Relaxed structures from a DFT study of Mg on Pb's site in PbSe (Fm-3m)

They can include metastable forms and reference structures, such as a clean host or a free molecule. Learned potentials proposed many of the starting structures, and made any amorphous part.

A periodic cell (MgPb26Se27), relaxed in r2SCAN+rVV10:
54
Lattice="9.2109 0 -9.2109 0 9.2109 -9.2109 9.2109 9.2109 0" pbc="T T T"
Se 9.221 9.211 -15.516
Se 15.365 15.354 -15.361
Se 12.292 12.278 -15.347
Se 9.202 6.145 -12.265
Pb 12.265 6.144 -12.278
Se 6.137 9.209 -12.29
Pb 9.178 9.208 -12.318
Se 12.274 9.211 -12.271
Se 9.204 12.272 -12.265
Pb 12.267 12.276 -12.275
Se 15.349 12.276 -12.288
Pb 15.336 15.35 -12.295
Se 12.271 15.354 -12.267
Pb 9.201 3.052 -12.247
Se 9.211 2.809 -9.207
Pb 6.171 3.053 -9.221
Pb 12.241 3.065 -9.207
Se 6.154 6.146 -9.22
Pb 9.2 6.131 -9.22
Se 12.267 6.153 -9.2
Se 2.893 9.214 -9.203
Pb 6.101 9.21 -9.248
Se 9.209 9.213 -9.209
Pb 12.312 9.216 -9.186
Se 15.522 9.209 -9.219
Se 6.153 12.269 -9.22
Pb 9.206 12.322 -9.209
Se 12.268 12.274 -9.201
Pb 12.24 15.369 -9.211
Se 9.207 15.607 -9.211
Se 6.153 3.067 -6.15
Pb 9.213 3.059 -6.179
Pb 6.145 6.143 -6.155
Se 6.154 9.21 -6.151
Pb 15.38 9.21 -6.18
Pb 6.147 12.277 -6.154
Pb 9.209 15.367 -6.179
Pb 3.073 3.075 -6.138
Se 3.081 6.147 -6.135
Pb 12.281 6.139 -6.142
Se 9.223 6.151 -6.149
Pb 3.084 9.212 -6.133
Pb 9.243 9.213 -6.113
Se 12.293 9.213 -6.137
Se 9.222 12.277 -6.15
Se 3.061 3.067 -3.056
Pb 6.135 3.067 -3.078
Se 6.139 6.143 -3.077
Pb 6.127 9.209 -3.091
Pb 9.197 6.151 -3.049
Pb 12.244 9.211 -3.044
Se 9.201 9.208 -2.892
Mg 0.001 0 -0.002
Pb 6.16 6.153 -0.012

A periodic cell (MgPb26Se27, charge +2), relaxed in r2SCAN+rVV10:
54
Lattice="9.2109 0 -9.2109 0 9.2109 -9.2109 9.2109 9.2109 0" pbc="T T T"
Se 8.725 9.211 -16.207
Pb 12.292 9.215 -15.317
Se 12.253 12.265 -15.347
Pb 15.308 12.35 -15.311
Se 15.316 15.354 -15.322
Pb 9.212 3.112 -12.308
Se 9.207 6.17 -12.31
Se 12.266 9.211 -12.258
Pb 15.311 9.208 -12.307
Se 9.209 12.253 -12.303
Pb 12.272 12.301 -12.273
Pb 9.209 15.314 -12.308
Se 12.278 15.367 -12.28
Pb 9.203 9.214 -12.194
Se 15.35 12.255 -12.247
Pb 15.34 15.295 -12.243
Se 6.136 9.207 -12.134
Se 9.283 2.951 -9.28
Pb 9.254 6.01 -9.268
Se 9.264 9.207 -9.273
Pb 9.26 12.418 -9.262
Se 9.277 15.464 -9.281
Pb 6.222 3.122 -9.172
Pb 12.306 3.115 -9.212
Se 6.188 6.13 -9.173
Se 12.3 6.17 -9.206
Se 2.974 9.213 -9.209
Pb 6.08 9.207 -9.215
Pb 12.183 9.209 -9.208
Se 6.19 12.291 -9.169
Se 12.309 12.253 -9.205
Pb 6.218 15.292 -9.177
Pb 12.298 15.308 -9.217
Se 16.21 9.205 -8.728
Pb 9.173 3.13 -6.224
Se 9.169 6.131 -6.189
Se 9.173 12.289 -6.187
Pb 9.165 15.296 -6.231
Pb 3.026 3.124 -6.135
Se 6.109 3.068 -6.108
Pb 6.094 6.073 -6.102
Pb 12.232 6.093 -6.139
Se 3.035 6.165 -6.137
Pb 9.204 9.217 -6.096
Se 12.124 9.215 -6.132
Se 5.982 9.211 -5.991
Pb 15.089 9.21 -5.888
Se 3.07 3.055 -3.066
Pb 3.061 6.122 -3.063
Pb 12.251 9.21 -3.052
Pb 6.136 3.12 -3.026
Se 6.139 6.159 -3.041
Se 9.212 9.211 -2.977
Mg 0.356 0.027 -0.36

A periodic cell (MgPb26Se27), relaxed in r2SCAN+rVV10:
54
Lattice="9.2109 0 -9.2109 0 9.2109 -9.2109 9.2109 9.2109 0" pbc="T T T"
Pb 12.28 12.259 -18.36
Mg 9.243 9.201 -18.334
Se 9.17 9.192 -15.58
Se 12.227 12.268 -15.387
Se 15.302 15.335 -15.405
Pb 9.257 6.164 -15.32
Pb 6.198 9.21 -15.333
Pb 12.311 9.214 -15.315
Pb 9.26 12.263 -15.335
Pb 12.326 15.355 -15.297
Se 9.142 6.127 -12.32
Se 6.075 9.191 -12.325
Pb 9.212 9.209 -12.286
Se 12.209 9.194 -12.313
Se 9.145 12.253 -12.325
Se 15.279 12.255 -12.331
Se 12.212 15.333 -12.316
Pb 9.242 3.045 -12.186
Pb 6.173 6.133 -12.236
Pb 12.308 6.148 -12.228
Pb 3.068 9.21 -12.207
Pb 15.384 9.209 -12.239
Pb 6.176 12.278 -12.231
Pb 12.309 12.273 -12.223
Pb 9.244 15.369 -12.205
Se 9.152 2.727 -9.255
Se 6.086 6.128 -9.259
Se 9.162 9.206 -9.255
Se 15.473 9.188 -9.253
Se 6.082 12.254 -9.259
Se 9.147 15.632 -9.255
Pb 6.223 3.046 -9.164
Se 12.206 6.139 -9.249
Pb 3.082 6.166 -9.155
Pb 9.25 6.177 -9.163
Se 2.801 9.194 -9.234
Pb 6.13 9.211 -9.196
Pb 12.377 9.217 -9.152
Pb 9.259 12.339 -9.153
Se 12.204 12.258 -9.25
Pb 6.207 15.365 -9.164
Se 6.091 3.051 -6.191
Se 3.015 6.128 -6.18
Se 9.154 6.134 -6.204
Se 6.093 9.193 -6.186
Se 12.232 9.197 -6.178
Se 9.157 12.264 -6.2
Pb 3.114 3.07 -6.088
Pb 6.184 6.146 -6.097
Pb 6.185 12.274 -6.098
Pb 9.258 9.216 -6.041
Se 2.998 3.052 -3.105
Se 6.069 6.128 -3.118
Se 9.149 9.191 -2.963

A periodic cell (MgPb63Se64), relaxed in r2SCAN+rVV10:
128
Lattice="-12.2813 0 12.2813 0 12.2813 12.2813 -12.2813 12.2813 0" pbc="T T T"
Se -12.26 12.291 2.869
Pb -6.105 3.082 3.104
Se -3.041 3.08 3.098
Pb -9.176 6.153 3.106
Se -6.111 6.15 3.103
Se -9.185 9.223 3.097
Pb -12.25 9.254 3.073
Pb -15.287 12.292 3.071
Pb -9.18 3.082 6.177
Se -6.112 3.08 6.17
Pb -12.245 6.151 6.177
Se -9.18 6.15 6.172
Pb -6.108 6.151 6.174
Se -3.038 6.151 6.17
Pb -15.319 9.222 6.17
Se -12.253 9.227 6.163
Pb -9.179 9.222 6.174
Se -6.112 9.222 6.17
Pb -18.392 12.291 6.172
Se -15.322 12.291 6.162
Pb -12.259 12.294 6.159
Se -9.194 12.292 6.156
Pb -15.32 15.361 6.171
Se -12.253 15.357 6.164
Se -9.185 3.08 9.242
Pb -15.316 6.145 9.247
Se -12.252 6.142 9.244
Pb -9.182 6.149 9.247
Se -6.112 6.151 9.245
Pb -18.395 9.222 9.244
Se -15.327 9.218 9.236
Pb -12.251 9.212 9.231
Se -9.184 9.22 9.24
Pb -6.106 9.226 9.245
Se -3.044 9.22 9.239
Se -18.403 12.291 9.242
Pb -15.337 12.292 9.228
Se -12.253 12.292 9.202
Pb -9.169 12.292 9.238
Se -6.104 12.291 9.246
Pb -18.394 15.361 9.244
Se -15.327 15.365 9.237
Pb -12.251 15.377 9.229
Se -9.184 15.363 9.241
Pb -15.317 18.437 9.247
Se -12.252 18.441 9.246
Pb -12.251 3.052 9.275
Pb -21.493 12.292 9.277
Se -12.26 2.859 12.304
Pb -15.289 3.051 12.313
Se -15.319 6.142 12.312
Se -9.188 6.145 12.314
Pb -18.387 6.151 12.319
Pb -12.249 6.155 12.316
Se -18.401 9.227 12.311
Pb -15.334 9.211 12.313
Se -12.253 9.207 12.311
Pb -9.163 9.218 12.315
Se -6.105 9.231 12.311
Pb -21.491 9.255 12.314
Mg -24.523 12.299 12.331
Se -21.695 12.292 12.304
Pb -18.408 12.294 12.305
Se -15.361 12.292 12.312
Pb -12.239 12.301 12.328
Se -9.153 12.293 12.301
Pb -6.074 12.292 12.318
Se -2.84 12.291 12.302
Pb -21.491 15.332 12.315
Se -18.4 15.356 12.311
Pb -15.335 15.378 12.313
Se -12.252 15.38 12.312
Pb -9.162 15.371 12.315
Se -6.104 15.353 12.312
Pb -18.387 18.435 12.319
Se -15.317 18.441 12.312
Pb -12.25 18.442 12.314
Se -9.189 18.441 12.313
Pb -15.288 21.535 12.313
Se -12.26 21.721 12.304
Pb -15.316 6.149 15.383
Se -12.25 6.145 15.376
Pb -18.39 9.222 15.384
Se -15.324 9.22 15.38
Pb -12.249 9.22 15.4
Se -9.185 9.223 15.379
Pb -21.492 12.293 15.353
Se -18.407 12.292 15.371
Pb -15.325 12.292 15.395
Se -12.263 12.293 15.409
Pb -9.173 12.292 15.392
Se -6.111 12.291 15.369
Pb -24.53 15.332 15.355
Se -21.467 15.361 15.378
Pb -18.39 15.362 15.385
Se -15.323 15.363 15.38
Pb -12.248 15.368 15.402
Se -9.185 15.36 15.379
Pb -21.457 18.431 15.388
Se -18.391 18.432 15.384
Pb -15.316 18.436 15.383
Se -12.25 18.441 15.375
Pb -18.386 21.501 15.385
Se -15.323 21.503 15.379
Pb -15.319 9.226 18.457
Se -12.253 9.231 18.458
Pb -18.388 12.291 18.456
Se -15.318 12.291 18.461
Pb -12.246 12.292 18.499
Se -9.195 12.291 18.454
Pb -21.46 15.362 18.455
Se -18.393 15.36 18.452
Pb -15.318 15.357 18.458
Se -12.252 15.353 18.46
Pb -24.526 18.436 18.458
Se -21.461 18.432 18.454
Pb -18.389 18.431 18.456
Se -15.319 18.431 18.451
Pb -21.46 21.501 18.459
Se -18.394 21.502 18.451
Pb -18.387 15.356 21.527
Se -15.325 15.363 21.521
Pb -21.462 18.436 21.528
Se -18.394 18.431 21.526
Se -21.466 21.503 21.522
Pb -15.292 12.291 21.554
Pb -24.532 21.534 21.556
Se -12.262 12.291 21.717

A periodic cell (MgPb26Se27), relaxed in HSE06:
54
Lattice="9.2109 0 -9.2109 0 9.2109 -9.2109 9.2109 9.2109 0" pbc="T T T"
Se 9.22 9.213 -15.536
Se 15.366 15.353 -15.362
Se 12.288 12.282 -15.343
Se 9.206 6.146 -12.266
Pb 12.265 6.145 -12.28
Se 6.14 9.209 -12.28
Pb 9.18 9.208 -12.324
Se 12.272 9.211 -12.272
Se 9.205 12.272 -12.266
Pb 12.268 12.275 -12.275
Se 15.347 12.278 -12.285
Pb 15.339 15.346 -12.293
Se 12.274 15.354 -12.27
Pb 9.199 3.045 -12.243
Se 9.21 2.794 -9.206
Pb 6.175 3.046 -9.223
Pb 12.238 3.05 -9.208
Se 6.154 6.148 -9.218
Pb 9.197 6.14 -9.224
Se 12.268 6.151 -9.202
Se 2.879 9.211 -9.205
Pb 6.096 9.21 -9.242
Se 9.208 9.211 -9.207
Pb 12.318 9.218 -9.188
Se 15.542 9.209 -9.217
Se 6.156 12.271 -9.218
Pb 9.208 12.307 -9.211
Se 12.268 12.277 -9.201
Pb 12.235 15.379 -9.211
Se 9.21 15.62 -9.206
Pb 9.213 3.048 -6.183
Se 6.155 3.069 -6.152
Pb 6.141 6.145 -6.154
Se 9.222 6.15 -6.151
Se 6.155 9.21 -6.151
Pb 15.386 9.212 -6.184
Pb 6.145 12.274 -6.152
Se 9.223 12.277 -6.151
Pb 9.211 15.378 -6.183
Pb 3.074 3.076 -6.14
Se 3.078 6.143 -6.132
Pb 12.279 6.139 -6.144
Pb 3.071 9.212 -6.145
Pb 9.235 9.214 -6.111
Se 12.283 9.213 -6.136
Se 3.061 3.068 -3.061
Pb 6.133 3.071 -3.079
Se 6.135 6.14 -3.074
Pb 6.136 9.208 -3.079
Pb 9.194 6.161 -3.04
Pb 12.239 9.212 -3.035
Se 9.207 9.21 -2.88
Pb 6.168 6.163 -0.015
Mg 9.213 9.211 -0.005

A periodic cell (MgPb26Se27, charge +2), relaxed in HSE06:
54
Lattice="9.2109 0 -9.2109 0 9.2109 -9.2109 9.2109 9.2109 0" pbc="T T T"
Se 8.697 9.21 -16.209
Pb 12.231 15.297 -15.352
Se 12.248 12.263 -15.348
Pb 15.303 12.358 -15.307
Se 15.317 15.362 -15.319
Pb 9.216 3.116 -12.296
Se 9.206 6.169 -12.309
Se 12.265 9.211 -12.26
Se 9.208 12.252 -12.303
Pb 12.269 12.304 -12.272
Pb 9.212 15.31 -12.296
Se 12.281 15.37 -12.281
Pb 9.206 9.211 -12.161
Se 15.351 12.257 -12.243
Pb 15.342 15.289 -12.241
Se 6.132 9.206 -12.138
Se 9.28 2.959 -9.277
Pb 9.259 6.012 -9.273
Se 9.261 9.206 -9.267
Pb 9.265 12.418 -9.267
Se 9.275 15.454 -9.278
Pb 6.23 3.141 -9.166
Pb 12.293 3.116 -9.217
Se 6.191 6.135 -9.173
Se 12.303 6.171 -9.206
Se 2.996 9.212 -9.21
Pb 6.09 9.207 -9.232
Pb 12.153 9.211 -9.213
Se 6.193 12.286 -9.171
Se 12.309 12.254 -9.205
Pb 6.226 15.273 -9.171
Pb 12.285 15.306 -9.221
Se 16.21 9.205 -8.701
Pb 9.166 3.149 -6.231
Se 9.171 6.134 -6.192
Se 9.173 12.284 -6.191
Pb 9.159 15.278 -6.24
Pb 3.025 3.132 -6.136
Se 6.108 3.06 -6.106
Pb 6.089 6.064 -6.099
Se 3.031 6.165 -6.138
Pb 3.115 9.213 -6.101
Pb 9.221 9.216 -6.106
Se 12.129 9.216 -6.127
Se 5.992 9.211 -6.002
Pb 15.089 9.211 -5.887
Se 3.073 3.052 -3.069
Pb 3.057 6.118 -3.062
Pb 6.092 9.209 -3.127
Pb 6.135 3.126 -3.026
Se 6.139 6.159 -3.037
Se 9.213 9.212 -2.997
Pb 12.238 9.211 -3.037
Mg 0.361 0.03 -0.364

A periodic cell (MgPb26Se27), relaxed in DD-RSH-CAM:
54
Lattice="9.2109 0 -9.2109 0 9.2109 -9.2109 9.2109 9.2109 0" pbc="T T T"
Se 9.221 9.213 -15.543
Se 15.366 15.353 -15.362
Se 12.288 12.282 -15.343
Se 9.206 6.146 -12.267
Pb 12.265 6.145 -12.28
Se 6.139 9.209 -12.281
Pb 9.18 9.208 -12.329
Se 12.271 9.211 -12.271
Se 9.205 12.272 -12.267
Pb 12.268 12.275 -12.275
Se 15.347 12.277 -12.285
Pb 15.339 15.346 -12.293
Se 12.274 15.354 -12.27
Pb 9.199 3.047 -12.244
Se 9.21 2.786 -9.206
Pb 6.174 3.048 -9.223
Pb 12.239 3.052 -9.208
Se 6.153 6.148 -9.219
Pb 9.197 6.131 -9.223
Se 12.269 6.151 -9.202
Se 2.872 9.211 -9.204
Pb 6.09 9.21 -9.242
Se 9.208 9.211 -9.208
Pb 12.323 9.218 -9.188
Se 15.55 9.209 -9.219
Se 6.155 12.27 -9.219
Pb 9.208 12.316 -9.211
Se 12.268 12.277 -9.201
Pb 12.236 15.378 -9.21
Se 9.21 15.628 -9.206
Se 6.155 3.069 -6.152
Pb 9.214 3.05 -6.182
Pb 6.141 6.145 -6.155
Se 9.222 6.15 -6.15
Se 6.156 9.21 -6.152
Pb 15.386 9.212 -6.184
Pb 6.145 12.274 -6.152
Se 9.223 12.277 -6.15
Pb 9.212 15.376 -6.183
Pb 3.074 3.076 -6.14
Se 3.078 6.144 -6.132
Pb 12.28 6.139 -6.143
Pb 3.072 9.212 -6.144
Pb 9.235 9.215 -6.105
Se 12.284 9.213 -6.135
Se 3.061 3.068 -3.061
Pb 6.133 3.071 -3.079
Se 6.135 6.14 -3.075
Pb 6.135 9.208 -3.08
Pb 9.195 6.159 -3.041
Pb 12.24 9.212 -3.036
Se 9.206 9.21 -2.873
Pb 6.168 6.161 -0.015
Mg 9.213 9.212 -0.005

A periodic cell (MgPb26Se27, charge +2), relaxed in DD-RSH-CAM:
54
Lattice="9.2109 0 -9.2109 0 9.2109 -9.2109 9.2109 9.2109 0" pbc="T T T"
Se 8.703 9.211 -16.211
Pb 12.304 9.214 -15.311
Se 12.249 12.262 -15.348
Pb 15.306 12.354 -15.308
Se 15.317 15.362 -15.32
Pb 9.215 3.115 -12.296
Se 9.206 6.17 -12.31
Se 12.264 9.211 -12.259
Pb 15.302 9.209 -12.318
Se 9.208 12.251 -12.303
Pb 12.27 12.304 -12.273
Pb 9.212 15.312 -12.297
Se 12.281 15.372 -12.281
Pb 9.207 9.212 -12.175
Se 15.352 12.256 -12.242
Pb 15.342 15.293 -12.242
Se 6.134 9.206 -12.135
Se 9.281 2.95 -9.277
Pb 9.256 6.014 -9.271
Se 9.267 9.206 -9.274
Pb 9.264 12.416 -9.264
Se 9.275 15.463 -9.278
Pb 6.229 3.131 -9.167
Pb 12.294 3.114 -9.216
Se 6.19 6.135 -9.175
Se 12.303 6.172 -9.206
Se 2.994 9.212 -9.207
Pb 6.099 9.208 -9.22
Pb 12.166 9.211 -9.213
Se 6.192 12.286 -9.172
Se 12.31 12.253 -9.204
Pb 6.224 15.283 -9.173
Pb 12.286 15.308 -9.22
Se 16.213 9.204 -8.707
Pb 9.168 3.139 -6.229
Se 9.172 6.134 -6.191
Se 9.175 12.284 -6.189
Pb 9.16 15.288 -6.238
Pb 3.026 3.129 -6.136
Se 6.109 3.059 -6.107
Pb 6.091 6.069 -6.101
Pb 12.232 6.089 -6.141
Se 3.031 6.167 -6.138
Pb 9.208 9.215 -6.115
Se 12.125 9.216 -6.128
Se 5.985 9.211 -5.996
Pb 15.091 9.211 -5.889
Se 3.073 3.05 -3.068
Pb 3.057 6.119 -3.063
Pb 6.136 3.122 -3.027
Se 6.139 6.16 -3.038
Se 9.21 9.212 -2.995
Pb 12.241 9.211 -3.039
Mg 0.362 0.03 -0.365
